Calculated properties

At the DFT (PBEsol) level, a Mgᵢ⁰ center in LiMgBN₂ in I-4m2 (45-atom host supercell, chemical potentials taken from the elemental phases) shows a defect formation energy of 2.30 eV.
According to hybrid DFT (HSE06), a (001)-oriented surface of ScHfNi in Pnma (7.6 Å thick layer) has a computed E_gap of 0.00 eV.
According to TM, HfTi₃V₂Si₄Ge₂ in Pmm2 has a cell volume per atom of 14.6 Å³/atom.
According to TM, Ga₄Al₆P₅Sb₅ in P1 has a computed energy separation between the highest filled and lowest empty states of 0.146 eV.
At the DFT (PBEsol) level, Hf8Ti4Os3Ru in I4/mmm shows a DOS near E_F (about ±0.4 eV) of 1.137 states/eV per atom.
At the DFT (r2SCAN) level, a (10-11)-oriented surface of Ca₅Pb₃ in P6₃/mcm (10.4 Å thick layer) shows an average nearest-neighbor distance of 3.163 Å, a slab thickness between the outermost nuclei of 9.112 Å and a minimum interatomic distance of 3.020 Å.
At the r2SCAN+rVV10 level, Hg₃Zn₅S₄Te₄ in Pm shows a computed energy separation between the highest filled and lowest empty states of 0.000 eV.
At the DFT (r2SCAN) level, bismuth selenoiodide in Pnma shows an electron effective mass of 0.33 mₑ.
At the MACE-MPA-0 (machine-learned potential) level, Sc₂ZrO in Cmmm shows a G_VRH of 64.73 GPa, a VRH Young's modulus of 162.9 GPa, a Poisson's ratio (Hill) of 0.259, a polycrystalline P-wave velocity of 6.516 km/s, a transverse elastic wave velocity in the polycrystal of 3.718 km/s and a θ_D from the mean sound velocity of 474.0 K.
According to optB86b-vdW, a Sb_S center (site 5 of 5) in Cd₄Zn₂S₅Te in P1 (1-in-10 replacement) has a computed energy separation between the highest filled and lowest empty states of 0.000 eV.
At the DFT (r2SCAN) level, the (110) surface of Ba2Zr3O8 in C2/m (5.7 Å film) shows an EA of 1.27 eV.
According to hybrid DFT (HSE06), NaLiMnS₂ in P1 has a computed widest DOS gap near the Fermi level E_F of 3.529 eV, a computed energy separation between the highest filled and lowest empty states of 3.529 eV and a maximum atom-resolved spin moment of 4.219 μ_B.
According to hybrid DFT (HSE06), a (10-10)-oriented surface of FrRb₂Br₃ in P-3m1 (12.8 Å thick layer) has a computed direct band gap of 3.887 eV.
At the hybrid DFT (HSE06) level, a Ti_Hf center in HfCoGe₂ in P4/nmm (1-in-8 replacement) shows a DOS near E_F (about ±0.4 eV) of 0.317 states/eV per atom.
According to HSE12, IrSn2 in Fm-3m has a DOS near E_F (about ±0.4 eV) of 0.336 states/eV per atom.
According to SevenNet-l3i5 (machine-learned potential), a (101)-oriented surface of Sc₄TiIr₅ in P4/mmm (12.2 Å thick layer) has a surface energy σ of 1.88 J/m².
According to hybrid DFT (HSE06), KNa₃Nb₄O₁₂ in Im-3m (remark: doubtful: the cell and its end members may not have kept one structure) has a mixing enthalpy with respect to Pm-3m KNbO₃ and Pm-3m NaNbO₃ of 1.124 meV per atom.
According to LDA+U, Zn substituting for Si in SiS2 in P21/c (1 in 12) has a total magnetization of the cell of 1.939 μ_B and a maximum atom-resolved spin moment of 0.240 μ_B.
At the PET-OMat-S (machine-learned potential) level, an Ag_Ca⁰ center in CaAgCu₄ in F-43m (24-atom host supercell, chemical potentials taken from the elemental phases) shows a defect formation energy of 0.99 eV.
According to DFT (r2SCAN), an As_Sb center (8-fold site) in NaInSb in P1 (1-in-12 replacement) has an energy of substitution of -0.21 eV.
At the DFT (PBEsol) level, TaW3GeSi7 in P4mm shows a bulk elastic modulus of 217 GPa.
At the DFT (PBEsol) level, La substituting for V in zircon-type ScVO4 in I41/amd (25% La) (remark: doubtful) shows a computed widest DOS gap near the Fermi level E_F of 1.793 eV. When undoped ScVO4 (I41/amd) is measured, the optical gap is 3.49 eV (77 K, lowest band of the luminescence excitation spectrum).
According to DFT (r2SCAN), a C_N center in Zr₅Ge₃N in P6₃/mcm (1-in-4 replacement) has a DOS near E_F (about ±0.4 eV) of 0.444 states/eV per atom.
According to PET-OMat-S (machine-learned potential), Nb₄Ni₃PtSi₈ in I-42m has a transverse elastic wave velocity in the polycrystal of 3.374 km/s and a θ_D from the mean sound velocity of 460.9 K.
According to DFT (r2SCAN), a neutral K vacancy (16-fold site) in K7TaAs4 in Pmn21 (24-atom cell) has a total magnetization of the cell of 1 μ_B and a maximum atom-resolved spin moment of 0.182 μ_B.
At the hybrid DFT (HSE06) level, Mg₃PdAl in Pmmn shows a DOS near E_F (about ±0.4 eV) of 0.315 states/eV per atom.
At the hybrid DFT (HSE06) level, a Pb_Sb center (site 3 of 4) in Ge₂Sb₄SeTe₇ in Pm (1-in-8 replacement) shows a computed energy separation between the highest filled and lowest empty states of 0.000 eV.
At the vdW-DF-cx level, a (010)-oriented surface of La₅Ag₄ in C2/m (8.0 Å thick layer) shows an E_vac − E_F of 2.25 eV.
At the hybrid DFT (HSE06) level, a (100) film of CaAuGa (about 8 Å thick (on the ordered crystal's own axes)) shows a DOS near E_F (about ±0.2 eV) of 0.482 states/eV per atom.
At the DFT (PBEsol) level, C substituting for N in SrIrBN in P4/nmm (1 in 8) shows a DOS near E_F (about ±0.4 eV) of 0.472 states/eV per atom.
According to hybrid DFT (HSE06), Fe5Ag2Pt2Ni in Pmm2 has a computed E_gap of 0.00 eV.
According to DFT (r2SCAN), a (11-20)-oriented surface of wurtzite manganese(II) telluride (6.6 Å thick layer) (remark: not the ground state) has a computed E_gap of 0.70 eV. Experimentally, MnTe (P63mc) has a band gap of 2.5 eV (film, 100 nm, Tauc plot from transmittance and reflectance).